{"compound": "α-tin", "space_group": "Fd-3m, #227", "experimental value": "volume 34.19 Å³/atom (diffraction)", "method": "optB88-vdW", "V/N [Å3/atom]": 36.5}
{"compound": "TiCu3LiS4", "space_group": "P-43m, #215", "method": "RPBE", "V/N [Å3/atom]": 19.5}
{"compound": "YAP (yttrium orthoaluminate)", "experimental value": "formation enthalpy -1813.4 kJ/mol, or -3.7589 eV/atom (perovskite, 298 K)", "method": "LAK", "heat of formation [eV atom⁻¹]": -3.58}
{"compound": "trippkeite (copper(II) metaarsenite)", "experimental value": "saturation moment per atom 0.15 μB (tetragonal trippkeite (schafarzikite type), 1.85 K, SQUID magnetization)", "method": "revTPSS", "magnetization M [Bohr magnetons per atom]": 0.14}
{"compound": "NaCl-type terbium nitride", "method": "r2SCAN+rVV10", "orientation-averaged shear modulus G [GPa]": 132, "polycrystalline Young's modulus E [GPa]": 317, "Poisson coefficient ν in the isotropic approximation": 0.199, "elastic stiffness c11 [GPa]": 366, "elastic stiffness c12 [GPa]": 80.2, "elastic stiffness c13 [GPa]": 80.2}
{"compound": "iron aluminate spinel", "experimental value": "bulk modulus 210.3 GPa (spinel, 298 K, adiabatic, ultrasonic pulse)", "method": "PBE0", "bulk modulus B0 [GPa]": 207}
{"compound": "L12-ordered IrMn3", "method": "r²SCAN", "V/N [Å3/atom]": 13.9}
{"compound": "CaB6", "space_group": "Pm-3m", "experimental value": "a = 4.144 Å (CaB6 type)", "method": "rev-vdW-DF2", "lattice constant a [Å]": 4.131}
{"compound": "defect chalcopyrite cadmium indium telluride", "system": "geometry optimized at the r²SCAN+rVV10 level", "experimental value": "smallest direct gap 1.25 eV (293 K, unpolarized, optical absorption)", "method": "G0W0 from PBE", "calculated Eg (direct) [eV]": 1.65}
{"compound": "In2Na2GeS6", "space_group": "Cc, #9", "system": "geometry optimized at the r²SCAN+rVV10 level", "experimental value": "band gap 3.17 eV (powder, 298 K, UV-vis diffuse reflectance)", "method": "PBEsol-1/2", "calculated Eg (direct) [eV]": 3.24}
{"compound": "hexagonal close-packed zinc", "experimental value": "a = 2.665, c = 4.947 Å (hcp, 298 K)", "method": "revPBE+D3", "lattice constant a [Å]": 2.612, "unit-cell edge length c [Å]": 4.673}
{"compound": "scheelite hafnium germanate", "experimental value": "bulk modulus 242 GPa", "method": "B3LYP", "bulk modulus B0 [GPa]": 223}
{"compound": "inverse spinel magnesium indium sulfide", "space_group": "Imma, #74", "experimental value": "MgIn2S4 (Fd-3m): volume 21.80 Å³/atom (diffraction)", "method": "r²SCAN", "V/N [Å3/atom]": 22.3}
{"compound": "bismuthinite (Bi2S3)", "space_group": "Pnma", "experimental value": "formation enthalpy -143.1 kJ/mol (bismuthinite)", "method": "MACE-MPA-0 (a learned potential that was trained on PBE), at its own relaxed structure and not DFT's", "heat of formation [eV atom⁻¹]": -0.35}
{"compound": "CoCO3", "space_group": "R-3c", "experimental value": "formation enthalpy -713 kJ/mol (298 K)", "method": "RPBE", "heat of formation [eV atom⁻¹]": -0.98}
{"compound": "B2 rhodium aluminide", "method": "revPBE", "V/N [Å3/atom]": 13.7}
{"compound": "silver tungstate", "space_group": "Pnn2, #34", "experimental value": "Ag2WO4 (phase not stated): formation enthalpy -221.2 kcal/mol, or -1.37 eV/atom (298 K)", "method": "GGA-PBE", "heat of formation [eV atom⁻¹]": -1.25}
{"compound": "LiCrGe2O6", "space_group": "P21/c", "method": "PBE+U", "orientation-averaged shear modulus G [GPa]": 56.0, "polycrystalline Young's modulus E [GPa]": 141, "Poisson coefficient ν in the isotropic approximation": 0.256, "elastic stiffness c11 [GPa]": 179, "elastic stiffness c12 [GPa]": 75.8, "elastic stiffness c13 [GPa]": 60.6}
{"compound": "tetragonal triuranium silicide", "experimental value": "formation enthalpy -22 kcal/mol (298 K)", "method": "r2SCANh", "heat of formation [eV atom⁻¹]": -0.31}
{"compound": "α-ThSi2-type LaSi2", "space_group": "I41/amd", "experimental value": "a = 4.281, c = 13.75 Å (diffraction)", "method": "vdW-DF-cx", "lattice constant a [Å]": 4.293, "unit-cell edge length c [Å]": 13.835}
{"compound": "alpha-samarium", "experimental value": "ordered moment 0.1 μB (rhombohedral, for Sm)", "method": "HSEsol", "remark": "4f moments left out", "spin moment at the Sm site [μB]": 0.14}
{"compound": "manganese metasilicate clinopyroxene", "method": "PBE+U", "spin moment at the Mn site [μB]": 4.25}
{"compound": "EuLiPSe4", "space_group": "Ama2, #40", "method": "GGA-PBEsol", "spin moment at the Eu site [μB]": 6.70}
{"compound": "α-strontium metatantalate", "system": "geometry: r2SCAN", "experimental value": "band gap 4.4 eV (orthorhombic)", "method": "G0W0 from r2SCAN", "calculated Eg (direct) [eV]": 5.30}
{"compound": "cesium tin iodide", "space_group": "Pnma, #62", "experimental value": "a = 10.35, b = 4.763, c = 17.684 Å (300 K, X-ray diffraction, on the paper's own axes)", "method": "LDA", "remark": "it relaxed far from the starting structure", "lattice constant a [Å]": 8.756, "unit-cell edge length b [Å]": 12.075, "unit-cell edge length c [Å]": 8.019}
{"compound": "HgCr2S4", "space_group": "Fd-3m", "experimental value": "ordered moment 2.7 μB (for Cr, 1.5 K, neutron powder diffraction)", "method": "SCAN", "spin moment at the Cr site [μB]": 2.73}
{"compound": "perovskite barium stannate", "experimental value": "volume 13.87 Å³/atom (diffraction)", "method": "rev-vdW-DF2", "V/N [Å3/atom]": 14.3}
{"compound": "cubic sodium sulfide", "experimental value": "formation enthalpy -372 kJ/mol (cubic, 298 K)", "method": "r2SCAN0", "heat of formation [eV atom⁻¹]": -1.31}
{"compound": "iridium disulfide", "space_group": "Pnma, #62", "experimental value": "formation enthalpy -138 kJ/mol", "method": "revPBE", "heat of formation [eV atom⁻¹]": -0.31}
{"compound": "matlockite-type bismuth oxychloride", "system": "geometry optimized at the r²SCAN+rVV10 level", "experimental value": "smallest direct gap 3.5 eV (298 K, optical absorption)", "method": "DD-r2SCANH with spin-orbit coupling", "calculated Eg (direct) [eV]": 4.26}
{"compound": "tetragonal lead titanate", "space_group": "P4mm, #99", "experimental value": "a = 3.904, c = 4.151 Å (tetragonal)", "method": "optB88-vdW", "lattice constant a [Å]": 3.877, "unit-cell edge length c [Å]": 4.408}
{"compound": "alpha-BaZn2As2", "space_group": "Pnma", "experimental value": "a = 10.01, b = 4.246, c = 10.91 Å (diffraction, on the paper's own axes)", "method": "BEEF-vdW", "lattice constant a [Å]": 10.201, "unit-cell edge length b [Å]": 4.312, "unit-cell edge length c [Å]": 11.045}